Computed values

compound; symmetry; system; lab value; functional; E_form [eV per atom]
PbSe0.244S0.756; Fm-3m; random alloy; -; r2SCAN+rVV10; -0.67
Bi2(SO4)3; C2/c, No. 15; -; Bi2(SO4)3 (phase not stated): formation enthalpy = -607.1 kcal/mol (298 K); r2SCAN meta-GGA; -1.47
CaO; -; -; formation enthalpy = -635.09 kJ/mol; r2SCAN meta-GGA; -3.22
low-temperature GeS2; Fdd2, No. 43; -; GeS2 (P21/c): formation enthalpy = -125 kJ/mol (at 298 K, by fluorine bomb calorimetry); r2SCAN+rVV10; -0.39
Al3.778B0.222C3; R-3m, No. 166; substitutionally disordered alloy; -; r2SCAN meta-GGA; -0.17
Cu3Sb0.375As0.625S4; I-42m, No. 121; substitutionally disordered alloy; -; r2SCAN meta-GGA; -0.29
TlAgGeBr4; P21/m; -; -; r2SCAN+rVV10; -0.61
Dy2CuB8O16; P2_1/c, No. 14; -; -; r2SCAN meta-GGA; -2.75